First-principles data

Ge2 Mo1 Ti1 (P$\bar{6}$m2), (0001) plane strained biaxially by +0.8% by r²SCAN => density of states within about 0.2 eV of the Fermi level 0.593 states/eV per atom, mean Fermi velocity 3.794 10⁵ m/s, energy relative to the unstrained cell 0.666 meV/atom, mean in-plane stress, positive in tension 0.830 GPa
Cd1 Cu3 O8 Si1 Sn1 (R3m) by r²SCAN => magnetic moment 0.21 μB/atom
Ca2 O6 Ti1 Zr1 (P4/mmm), at 4 gigapascals by HSE06 => calculated band gap 3.95 eV
Re1 S1 Se1 (P6$_{3}$mc) by LDA => volume 17.5 Å³/atom
Li2 Nb1 O7 Sr1 Ta1 (P4/nmm) by PBE => electron effective mass 0.42 m_e
C1 Si1 (P6$_{3}$/mmc) by PBE => volume 8.5 Å³/atom [expt.: C1 Si1 (R3m): volume = 10.34 Å³/atom (diffraction)]
Sc4InN5 (I4/mmm) by SevenNet-l3i5+D3(BJ) (machine-learned potential) => elastic constant C44 120.0 GPa
As2 Ga4 P1 Sb1 (R3m), constrained to the Al$_{4}$PAs$_{2}$Sb lattice by LDA => calculated band gap 0.00 eV
Ge1 O6 Si1 Ti1 (P2), -3.6% uniaxial strain parallel to [001] by MACE-MPA-0 (machine-learned potential) => volume 16.8 Å³/atom
MgSiN2 (P-6m2) by r2SCAN+rVV10 => formation energy 0.39 eV/atom
B2 Mo5 Si1 (I4/mcm) by vdW-DF (remark: doubtful: it includes the strain energy of another functional's geometry) => formation energy -0.31 eV/atom
In3 S1 Se1 Te1, two-dimensional crystal by LDA => calculated smallest direct gap 1.528 eV